DFT results

## PdSn (Pnma), -0.75% uniaxial strain along [100]
PBEsol results
density of states within about 0.2 eV of the Fermi energy: 0.240 states/eV per atom
energy difference ΔE with respect to the unstrained lattice: 0.254 meV/atom
tension-positive uniaxial stress: -0.568 GPa

## rhombohedral strontium chloride (R-3m)
rev-vdW-DF2 results
B0: 19 GPa
measured: SrCl2 (fluorite, Fm-3m): bulk modulus = 36.81 GPa (single crystal, 298 K, adiabatic, Hill average from single-crystal elastic constants, Brillouin scattering)

## monoclinic Ru2SiGe (P2_1)
AM05 results
remark: doubtful: the gap is so narrow that the bands may be crossed or inverted
calculated minimum vertical band gap: 0.258 eV
measured: RuSi0.5Ge0.5 (alloy, P213): band gap = 0.2 eV (electrical transport)

## α-boron trioxide, +1.5% uniaxial strain along [0001]
PBEsol results
V/N: 9.2 Å³ per atom
measured: unstrained B2O3 (P3121): volume = 9.05 Å³/atom (diffraction)

## hexagonal Ga2Ni4LuLa (P-6m2)
r2SCAN results
heat of formation: -0.52 eV/atom

## triclinic C10H24Cu2N4O8 (P-1), at 2 GPa
r²SCAN+D3(BJ) results
remark: not the ground state; without LO-TO splitting
maximum zone-center phonon frequency (no LO-TO splitting): 3199 1/cm

## hexagonal zinc selenide (P6_3/mmc)
optB88-vdW results
elastic modulus C33: 128.8 GPa
elastic modulus C44: 8.35 GPa
νH: 0.396
measured: ZnSe (F-43m): Poisson's ratio = 0.28 (polycrystal, CVD)

## orthorhombic Al5Pt3Ti (Imm2), +3% uniaxial strain along [100]
r2SCAN results
V/N: 17.6 Å³ per atom

## rhombohedral GaAlAu2O4 (R-3m)
HSE12s results
frequency of the lowest Γ-point optical mode (negative values denote imaginary frequencies): 59.38 1/cm

## Ir2Sn2SeS (Pc)
TPSSh results
calculated band gap Eg: 1.03 eV

## orthorhombic MgCdS2 (Cmc2_1)
TPSSh results
calculated band gap Eg: 2.05 eV

## orthorhombic CoZrSi (Pnma), -3% biaxial strain in the (100) plane
r2SCAN results
density of states within about 0.4 eV of the Fermi energy: 0.627 states/eV per atom
energy difference ΔE with respect to the unstrained lattice: 30.95 meV/atom
avg. in-plane stress (+ = tension): -11.47 GPa

## orthorhombic Ni3Pt3Ti2 (Pmmm)
PET-OMat-S (machine-learned potential) results
frequency of the lowest Γ-point optical mode (negative values denote imaginary frequencies): 96.50 1/cm

## trigonal Ge8SiC7 (P3m1), at 2 GPa
rev-vdW-DF2 results
V/N: 13.3 Å³ per atom

## monoclinic Al6WTi (C2/m)
PET-OMat-S (machine-learned potential) results
VRH shear modulus G: 89.49 GPa
modulus of elasticity (Hill average): 216.2 GPa
νH: 0.208
polycrystalline P-wave velocity: 6.766 km/s
polycrystalline shear wave velocity: 4.108 km/s
Debye temperature derived from elastic moduli: 543.1 K

## Zr4CdC3 (P63/mmc)
r2SCAN results
calculated band gap Eg: 0.00 eV